Simulation summary

ordered MgS$_{0.25}$Se$_{0.75}$ in R3m, rhombohedral, (11-20) slab, d$_{slab}$ = 10.3 Å by HSE06 => calculated direct gap E$_{g}$,dir 3.879 eV
LiSbTe$_{2}$ in P-3m1, trigonal, (10-10) slab, d$_{slab}$ = 14.8 Å by HSE06 => calculated direct gap E$_{g}$,dir 1.326 eV
Bi$_{2}$SeS$_{2}$ in Pm, monoclinic by PBE+D3(BJ) => calculated direct gap E$_{g}$,dir 0.486 eV
indium monophosphide, (110) slab, ~8 Å thick by HSE06@PBE => calculated direct gap E$_{g}$,dir 1.830 eV
Cd2PI in R3m by PBE+D3 => calculated direct gap E$_{g}$,dir 0.184 eV
SrCdGeTe$_{4}$, (100) slab, around 13 Å in thickness, indices relative to the ordered structure's axes, outermost Te exchanged for Se by HSE06@PBE => calculated direct gap E$_{g}$,dir 1.258 eV
ZrO2 in P42/nmc, (100) surface, 5.4 Å film by PW91 => calculated direct gap E$_{g}$,dir 2.546 eV [experiment: ZrO2 (tetragonal, P42/nmc): smallest direct gap 5.87 eV (film, nanostructure, 5 nm layers in Al2O3 nanolaminate, Al2O3 absorption subtracted, optical transmission and reflection)]
tetragonal strontium molybdate(VI), (001) slab, d$_{slab}$ = 12.2 Å by HSE06@PBE => calculated direct gap E$_{g}$,dir 5.473 eV
RbLaF$_{4}$ in R-3m, rhombohedral by HSE06@PBE (remark: doubtful: the result may have an error that comes from the set-up or the analysis) => calculated direct gap E$_{g}$,dir 10.91 eV
gold monoselenide, (010) slab, approximately 8 Å thick, with Ag on the outermost Au sites by LDA => calculated direct gap E$_{g}$,dir 0.267 eV
wurtzite MgTe in P63mc, (10-10) surface, 16.0 Å film by GLLB-SC => calculated direct gap E$_{g}$,dir 4.533 eV [experiment: bulk MgTe (β, wurtzite, P63mc): band gap 3.49 eV (direct)]
NbVO5 in Pmn21 by PBE => calculated direct gap E$_{g}$,dir 1.993 eV
cristobalite-type germanium(IV) oxide in P4$_{1}$2$_{1}$2, tetragonal, (001) slab, d$_{slab}$ = 9.1 Å by HSE06@PBE => calculated direct gap E$_{g}$,dir 3.685 eV [experiment: bulk GeO2 (rutile, P42/mnm): band gap 4.6 eV]
ordered SnS$_{1.25}$Se$_{0.75}$ in Pm, monoclinic by HSE06@PBE => calculated direct gap E$_{g}$,dir 1.493 eV [experiment: SnS1.25Se0.75 (alloy, P-3m1): optical gap 1.71 eV (300 K, piezoreflectance)]